Simulation summary

compound & space group & system & theory & computed band gap [eV] & experiment \\
\hline
hexagonal Ca$_3$As$_2$P & P$\bar{6}$2m, No. 189 & under uniaxial strain of +0.75% in the [0001] direction & DFT-PBEsol & 0.00 & - \\
MgSe & R3m & - & DFT (LDA) & 2.54 & MgSe (zincblende, F-43m): band gap = 4.0 eV \\
RbLi2F3 & Immm & - & DFT (LDA) & 7.47 & - \\
trigonal Sr$_3$SSe$_2$ & P$\bar{3}$m1, No. 164 & pressure: 0.5 GPa & M05 & 4.31 & - \\
orthorhombic As$_2$O$_3$ & Fdd2, No. 43 & - & hybrid DFT (HSE06) & 4.72 & As2O3 (phase not stated): band gap = 4.0 eV \\
rhombohedral ordered GeSe$_{0.5}$Te$_{0.5}$ & R3m, No. 160 & - & hybrid DFT (HSE06) & 0.53 & - \\
tetragonal Au$_2$ZnGeTe$_4$ & I$\bar{4}$, No. 82 & - & optPBE-vdW & 0.00 & - \\
L12 Ni$_3$Sn & - & biaxially strained by +3% in the (001) plane & DFT-PBEsol & 0.00 & unstrained Ni3Sn (P63/mmc): band gap = 0 eV (metallic, no gap) \\